* Co6MoTi (P-6m2), neutral V_Co defect (site 1 of 2), 24-atom host supercell, chemical potentials taken from the elemental phases: DFT-r2SCAN defect formation energy 1.93 eV
* body-centered cubic Mo: DFT (LDA) incompressibility 302 GPa; vs measured: bulk modulus 261.2 GPa (bcc, polycrystal, 298 K)
* AgMg (R-3m), (11-20) facet, t_film = 8.9 Å: WC (remark: doubtful: it includes the strain energy of another functional's geometry) specific surface energy 0.92 J/m²
* Sc4AlN5 (I4/m), (100) facet, t_film = 13.9 Å: DFT-HSE06 calculated energy gap 1.52 eV
* In3P2As (P3m1), (11-20) facet, t_film = 8.4 Å: RPBE (remark: doubtful: it includes the strain energy of another functional's geometry) specific surface energy 0.41 J/m²
* ZnGeBr6 (R3): GLLB-SC (remark: doubtful) CBM effective mass 0.77 m₀
* Al4Sb3P (P-43m): WC calculated energy gap 0.86 eV
* ferroelectric orthorhombic ZrO2, F_O defect (3-fold site), 12.5% F doping: DFT-PBE unit-cell parameter a 5.314 Å, length of lattice vector b 5.143 Å, cell parameter along the c axis 5.180 Å, doped-site bond distance d_avg, averaged over the 3 nearest neighbours 2.290 Å, change in cell volume per atom 1.536 %
* Ta2O5 (Cmmm), N_O defect (site 3 of 3), sublattice concentration 1/20: DFT-PBE unit-cell parameter a 3.865 Å, length of lattice vector b 13.22 Å, cell parameter along the c axis 3.895 Å, doped-site bond distance d_avg, averaged over the 2 nearest neighbours 1.952 Å, change in cell volume per atom 0.569 %
* PbYPS (P4/mmm), (110) facet, t_film = 5.8 Å: rev-vdW-DF2 (remark: doubtful: it includes the strain energy of another functional's geometry) specific surface energy 0.60 J/m²
* TiTlCsF6 (P3m1): DFT-PBE calculated energy gap 4.11 eV
* Co2Zr2PSb (R3m), neutral Zr_Sb defect, 24-atom host supercell, chemical potentials taken from the elemental phases: PET-OMat-S (machine-learned potential) defect formation energy 3.38 eV
* InAgGe2O6 (R-3), (11-20) facet, t_film = 7.8 Å: DFT-PBEsol EA 5.44 eV
* AlGaInScO6 (Cm): DFT (LDA) density ρ 5.517 g/cm3, mean distance to the closest neighbouring atom 1.895 Å, unit-cell parameter a 11.70 Å, length of lattice vector b 3.109 Å, cell parameter along the c axis 5.873 Å, angle between the a and c axes of the conventional cell 96.45 °
* Si2As2O (Cmc2_1), (010) facet, t_film = 12.6 Å: DFT-PBEsol specific surface energy 0.66 J/m²
* SiO2 (Pna2_1): HSEsol calculated minimum direct band gap 7.365 eV; vs measured: SiO2 (P42/mnm): optical gap 8.75 eV (single crystal, 290 K, optical absorption threshold)